Simulation summary

According to DFT (PBEsol), rhombohedral InGaO3 (space group R-3) (+0.8% uniaxial strain along [0001]) has a mean transverse strain of -0.191 %. At the DFT (PBE) level, PtPdSi2 (space group Pmn21) (+1.2% uniaxial strain along [100]) shows a volume of 15 Å³ per atom. At the DFT (PBE) level, CsRbPb2I6 (space group P4/mmm) shows an energy of formation of -1.2 eV per atom. According to DFT (PBEsol), Au2AgInSn (space group P-6m2) has an energy of formation of -0.1 eV per atom. At the SevenNet-0 (machine-learned potential) level, orthorhombic ZrTiSi4 (space group Amm2) (+1.2% biaxial strain in the (001) plane) shows a volume of 16 Å³ per atom. According to DFT (PBEsol), YBaCuRuO5 (space group P4mm) (+1.6% biaxial strain in the (001) plane) (remark: doubtful) has a net moment of 0.1 μB per atom. At the DFT (PBEsol) level, SiGe5N8 (space group Pm) (-2.4% biaxial strain in the (001) plane) shows a mean electron mass of 0.30 electron masses. When unstrained BaO (NaCl type, Fm-3m) is measured, the smallest direct gap is 3.98 eV (single crystal, 2 K, direct gap at X point). According to HSE06 hybrid DFT, tetragonal BaO (space group P4/nmm) (on the lattice of PbO) has a theoretical smallest direct gap of 3.560 eV. At the DFT-LDA level, hexagonal NbCoSi (space group P-62m) (+2.25% shear strain between [0001] and [1-100]) shows a density of states within about 0.2 eV of the Fermi level of 0.840 states/eV per atom, an energy relative to the unstrained cell of 3.174 meV/atom and a shear stress of 3.525 GPa. In the lab, unstrained ZrO2 (P21/c) shows a volume of 11.88 Å³/atom (diffraction). At the rigid-ion Morse (force field) level, monoclinic ZrO2 (space group P2_1/c) (-1.5% biaxial strain in the (010) plane) shows a volume of 12 Å³ per atom. At the DFT (PBE) level, a 2D form of BiSbSe3 shows an electron affinity of 5.1 eV. At the GW (G₀W₀@PBEsol) level, GeZr2O6 (space group C222) shows a theoretical smallest direct gap of 6.718 eV. According to r2SCAN meta-GGA, monoclinic Tl2CrV3O8 (space group C2/m) has a largest spin moment on one atom of 2.950 μB. According to AM05, monoclinic TaSi3C4 (space group Cm) (+1.5% biaxial strain in the (100) plane, other dimensions held) has a density of states within about 0.2 eV of the Fermi level of 0.209 states/eV per atom. According to DFT (PBE), Pb2ZnReO6 (space group Fm-3m) has an energy of formation of -1.3 eV per atom. According to r2SCAN meta-GGA, a sheet of HfTiMoS6 (remark: doubtful) has a work function of 5.8 eV. According to r²SCAN+D3(BJ), monoclinic W2Ta2Se7Te (space group Pm) has a volume of 22 Å³ per atom. Measurements on unstrained Ba2YNbO6 (Fm-3m) find a highest zone-centre phonon of 806 cm⁻¹ (powder, Raman). According to DFT (PBEsol), Ba2YNbO6 (space group Fm-3m) (-1.5% uniaxial strain along [111]) (remark: without LO-TO splitting) has a top optical phonon of 811 cm⁻¹. According to DFT-LDA, Cd5Hg3Te8 (space group Pm) (-3% biaxial strain in the (010) plane) (remark: doubtful) has an energy relative to the unstrained cell of 11.59 meV/atom. According to GLLB-SC, rhombohedral SrPbSbI (space group R3m) has a mean electron mass of 0.34 electron masses. At the DFT (PBEsol) level, GaAlBN3 (space group P3m1) shows a hole mass (harmonic mean over directions) of 0.565 m_e. According to DFT (PBEsol), CsRbSn2Cl6 (space group P4/mmm) (at 4 GPa) has a change in volume of -11.26 %. As measured, Zn2SiO4 (willemite, R-3) has a band gap of 5.4 eV. At the GW (G₀W₀@PBE) level, Zn2SiO4 (space group I4/mmm) shows a theoretical smallest direct gap of 3.541 eV. At the PET-OMat-S (machine-learned potential) level, FeZrF6 (space group Fm-3m) shows a volume of 17 Å³ per atom. According to PBE+D3(BJ), hexagonal Ga2TeSe (space group P6_3mc) (+1.5% biaxial strain in the (0001) plane) has an energy relative to the unstrained cell of 3.145 meV/atom and a mean in-plane stress, positive in tension of 1.263 GPa. According to PBE+D3(BJ), rhombohedral Hf2ZrS6 (space group R-3) has a lattice constant a of 6.252 Å, a lattice constant c of 17.23 Å, a density of 5.471 g/cm³, a mean distance to the nearest neighbour of 2.538 Å, a shortest distance from Zr to its first shell of neighbours of 2.557 Å and a longest distance from Zr to its first shell of neighbours of 2.557 Å. At the PBE+D3(BJ) level, orthorhombic GaAl2B3N6 (space group Amm2) (at 3 GPa) shows a volume of 11 Å³ per atom. According to rVV10, GeCr2SiS6 (space group R3) (remark: not the ground state) has a net moment of 0.6 μB per atom. According to PBE+D3, Mg2CdZn3O6 (space group P3m1) (+2% biaxial strain in the (11-20) plane) has a theoretical smallest direct gap of 0.998 eV. According to DFT (PBEsol), trigonal In2GaSbAs2 (space group P3m1) (+1.6% uniaxial strain along [0001]) has a volume of 29 Å³ per atom. As measured, In2Si2O7 (C2/m) at ambient pressure has a highest zone-centre phonon of 1175 cm⁻¹ (infrared spectroscopy). According to DFT (PBEsol), cubic In2Si2O7 (space group Fd-3m) (at 6 GPa) (remark: without LO-TO splitting) has a top optical phonon of 848 cm⁻¹. According to DFT (PBEsol), rhombohedral InGaZnO4 (space group R3m) (-1.2% biaxial strain in the (0001) plane) (remark: without LO-TO splitting) has a top optical phonon of 626 cm⁻¹.